DFT results

According to PBEsol, a neutral missing nitrogen atom (site 2 of 3) in Ga₃In₂N₅ in C2, #5 (30-atom cell, μi = μi(pure element)) has a formation energy of 2.44 eV. At the SCAN level, a sheet of WMoS2Te2 in Cm (1 layer) (remark: doubtful: it includes the strain energy of another functional's geometry) shows a formation energy of -0.50 eV/atom. According to PBE+D3, AlGaIn₂Sb₃As in Amm2, #38 (remark: doubtful: it includes the strain energy of another functional's geometry) has an energy of mixing from In2GaAlSb4 and In2GaAlAs4 in the Pmm2 structure of 10.66 meV/atom. At the PBEsol level, K3NaBa2Sn2O8 in P1 shows an electron effective mass of 0.35 m_e. At the HSEsol level, an atomically thin sheet of ZrAsBr in P3m1, #156 (layer number N = 1) (remark: doubtful) shows an electron affinity of 3.37 eV. At the HSE06 level, NbTaAsP in Cm, #8 shows a calculated gap between filled and empty levels of 0.084 eV. At the PBE level, a neutral missing titanium atom (5-fold site) in Ti₃YBa₂O₈ in P4/mmm, #123 (cell size N_atoms = 28) shows a mean outward shift of the defect site's first shell of neighbours of 0.173 Å and a largest shift of a host atom of 0.220 Å. At the r²SCAN level, Nb₂LiNaO₆ in C2/c, #15 (remark: doubtful: the cell and its end members may not have kept one structure) shows an energy of mixing from LiNbO3 and NaNbO3 in the C2/c structure of -10.70 meV/atom. According to PET-OMat-S (machine-learned potential), substitutional gallium on the mercury site in Hg₂CdTe₃ in C2, #5 (1 of 8 replaced) has a substitution energy of -0.02 eV. At the PBE level, germanium diselenide in Fdd2, #43 shows a lattice constant a of 11.78 Å, a lattice constant b of 24.19 Å and a lattice constant c of 8.604 Å. At the r2SCAN+rVV10 level, substitutional gallium on the scandium site (site 2 of 3) in InSc₃Y₃N₇ in R3m, #160 (1 of 9 replaced) shows a calculated widest gap near the Fermi level of 0.867 eV and a calculated gap between filled and empty levels of 0.867 eV. At the PBEsol level, Al₃P₂Sb in I4̄m2, #119 shows a highest zone-centre vibration of the computed cell of 410.7 cm⁻¹. According to PBEsol, petříčekite (copper diselenide) has a lattice constant a of 4.974 Å, a lattice constant b of 6.112 Å, a lattice constant c of 3.724 Å, a density of 6.498 g/cm³, a mean distance to the nearest neighbour of 2.417 Å and a shortest distance between two atoms of 2.363 Å. In the lab, it shows a = 5.023, b = 6.196, c = 3.747 Å (diffraction, on the paper's own axes). According to PBEsol, GeSiCSn in R3m has a density of states within about 0.2 eV of the Fermi level of 0.055 states/eV per atom. According to PBEsol, the (100) surface plane of ReNbGe₄ in C2/m, #12 (16.5 Å thick film) has a density of states within about 0.2 eV of the Fermi level of 0.571 states/eV per atom. According to PBE+D3(BJ), an atomically thin sheet of epsilon-gallium telluride (3-layer slab) has an electron affinity of 4.07 eV. At the r²SCAN level, the (100) surface plane of Cd₂SSe in Pmn2₁, #31 (8.4 Å thick film) shows an ionization potential of 6.13 eV. According to SevenNet-0 (machine-learned potential), Mg2CdZn3O6 in R3 has a bulk modulus of 118 GPa. At the r2SCAN+rVV10 level, an atomically thin sheet of α-hafnium nitride bromide (layer number N = 1) shows a cleavage energy of 0.23 J/m2. At the PBEsol level, Ga substituting for Si in Ti2SiGe in Pmmm (1 in 8) shows a substitution energy of 0.23 eV. At the PET-OMAD-S (machine-learned potential) level, Ta3Nb3PN5 in C2 shows a shear modulus (Hill average) of 171.0 GPa, a Young's modulus (Hill average) of 427.6 GPa, a highest zone-centre vibration of the computed cell of 556.4 cm⁻¹, an energy of mixing from TaNbP2 and TaNbN2 in the C2 structure of 159.3 meV/atom, a Poisson's ratio (Hill average) of 0.250 and a longitudinal speed of sound in a polycrystal of 6.812 km/s. According to PET-OMAD-S (machine-learned potential), a neutral missing tantalum atom in Ta₆CN₂ in P312, #149 (27-atom cell, μi = μi(pure element)) has a formation energy of 3.33 eV. According to PBE, substitutional gallium on the silicon site in ScYSi₂O₇ in C2, #5 (1 of 6 replaced) has a calculated widest gap near the Fermi level of 4.622 eV and a calculated gap between filled and empty levels of 0.000 eV. At the WC level, substitutional lithium on the silver site in Al₃CuAg in P3m1, #156 (1 of 6 replaced) (remark: doubtful: it includes the strain energy of another functional's geometry) shows a substitution energy of 0.06 eV. At the PBEsol level, a film, in (110) orientation, of BiNa (approx. thickness: 12 Å, orientation: {100} (parent cubic basis)) (remark: doubtful) shows a density of states within about 0.2 eV of the Fermi level of 0.638 states/eV per atom. At the r²SCAN level, Zn₂Hg₂CdTe₅ in Imm2, #44 shows a lattice constant a of 4.504 Å, a lattice constant b of 4.508 Å, a lattice constant c of 32.09 Å, a density of 6.538 g/cm³, a mean distance to the nearest neighbour of 2.750 Å and a shortest distance between two atoms of 2.673 Å. According to PBEsol, the (11-20) surface of AgInTe2 in R3m (6.9 Å film) has an ionization potential of 5.03 eV. According to r²SCAN, neutral hafnium on the zirconium site in ZrHf₃N₄ in Cm, #8 (cell size N_atoms = 40) has a density of states within about 0.4 eV of the Fermi level of 0.236 states/eV per atom. At the PBEsol level, substitutional zirconium on the tantalum site (3-fold site) in epsilon-tantalum nitride in P6̄2m, #189 (1 of 18 replaced) shows a lattice constant a of 5.193 Å, a lattice constant c of 2.902 Å, a mean distance from the doped site to its 3 nearest neighbours of 2.102 Å and a change in volume per atom of 0.483 %. At the r2SCAN+D3(BJ) level, the (001) surface plane of B1 cadmium oxide (14.1 Å thick film) (remark: doubtful: it includes the strain energy of another functional's geometry) shows a surface energy of 0.99 J/m2. As measured, CdO (Fm-3m) has a mean surface energy of 0.5 J/m² (rough surface enthalpy from heat of dissolution of powder, heat of solution calorimetry). At the r²SCAN level, TiZrAl₄O₁₀ in Amm2, #38 shows an elastic Debye temperature of 713.8 K and a highest zone-centre vibration of the computed cell of 875.8 cm⁻¹. According to vdW-DF-cx, a neutral Sc vacancy (site 2 of 3) in Sc5Al2N7 in C2/m (42-atom cell) (remark: doubtful) has a net spin moment of the cell of 0.434 μB and a largest spin moment on one atom of 0.069 μB.